Calculated properties

| Formula | Symmetry | Case | Functional | Remark | Result | experiment |
|---|---|---|---|---|---|---|
| zinc bismuth oxide (ZnBi2O6) | P42/mnm | +1% (001) biaxial strain | PBE | - | strain along the (001) plane normal -0.757 % | - |
| Ge3Si7 | Imm2 | at 6 GPa | Tersoff (force field) | - | volume 20 A^3/atom | - |
| Sc2InBN4 | I-4m2 | - | MACE-MPA-0 (machine-learned potential) | - | volume 11 A^3/atom | - |
| GeBi4Te7 | P-3m1 | - | LDA | - | hole effective mass (harmonic mean over directions) 0.069 m_e | - |
| Al2Sc2As3N | I4/mmm | - | MACE-MPA-0 (machine-learned potential) | - | formation enthalpy -0.8 eV/atom | - |
| lanthanum yttrium aluminum oxide (La2YAlO6) | R-3 | fixed La2ScAlO6 cell | PBEsol | - | calculated minimum direct energy gap 4.549 eV | - |
| Sc2CS | P3m1 | -2.25% (0001) biaxial strain | PBE | - | strain along the (0001) plane normal 2.252 % | - |
| Fe-Au-Ga compound FeAuGa2 | P4/mmm | - | SevenNet-l3i5 (machine-learned potential) | - | lowest zone-center optical phonon frequency (negative if imaginary) -46.40 1/cm | - |
| beta-GaS | P63/mmc | +3% biaxial strain in the (0001) plane | GW (G0W0@PBE) | - | calculated minimum direct energy gap 1.972 eV | unstrained GaS (hexagonal layered, P63/mmc): smallest direct gap = 3.1 eV |
| LaTaO4 | Pmn21 | - | PBEsol | - | volume 24 A^3/atom | LaTaO4 (Cmc21): volume = 13.61 Å³/atom (diffraction) |
| 3C-elemental silver | - | - | optB88-vdW | - | bulk modulus 98 GPa | bulk modulus = 103.6 GPa |
| SiAl2 | P-3m1 | fixed GaAl2 cell | PBE | - | near-Fermi-level density of states (DOS, window half-width ≈ 0.2 eV) 0.429 states/eV per atom | - |
| Al3BiAsSb | P3m1 | - | r2SCAN | - | formation enthalpy -0.2 eV/atom | - |
| zirconium hafnium oxide (Zr3HfO8) | P-4m2 | - | GW (G0W0@PBE) | - | calculated minimum direct energy gap 5.729 eV | - |
| Ga2AsSb | R3m | - | TPSS | doubtful | near-Fermi-level density of states (DOS, window half-width ≈ 0.2 eV) 0.026 states/eV per atom | - |
| β-carborundum | - | +1.5% (001) biaxial strain | GFN1-xTB (tight binding) | - | volume 11 A^3/atom | unstrained SiC (F-43m): volume = 10.35 Å³/atom (diffraction) |
| MoSi4C5 | P3m1 | +3% uniaxial deformation along [0001] | PBEsol | - | average Poisson strain -0.441 % | - |
| Ti-Cu-Al compound Ti2CuAl | P4/mmm | - | PBE | - | near-Fermi-level density of states (DOS, window half-width ≈ 0.2 eV) 1.002 states/eV per atom | - |
| SnF4 | I4/mmm | -1.6% biaxial strain in the (001) plane | r²SCAN+D3(BJ) | - | E_strained − E_unstrained 8.215 meV atom⁻¹; average in-plane stress (tensile positive) -5.745 GPa | - |
| potassium cobalt trifluoride | P4/mmm | pressurized to 4.5 GPa | r2SCAN | - | volume 13 A^3/atom | KCoF3 (Pm-3m) at ambient pressure: volume = 13.49 Å³/atom (diffraction) |
| SrPd2AsBi | I4mm | - | LDA | - | calculated VBM–CBM gap 0.0 eV | - |
| CSi7 | Pm | - | PBEsol | - | volume 17 A^3/atom | - |
| niobia | P2/m | -3% strain along [010], no Poisson relaxation | HSE06@PBE | - | calculated minimum direct energy gap 4.555 eV | unstrained Nb2O5 (orthorhombic, Pbam): band gap = 3.5 eV |
| Mg3Cs2N2S | P6/mmm | - | LDA | - | ρ_calc 2.739 g/cm^3; mean nearest-neighbour distance 2.468 Å; lattice parameter a 6.493 Å; unit-cell parameter c 6.623 Å; average of the 2 shortest interatomic distances from the Mg site 1.874 Å | - |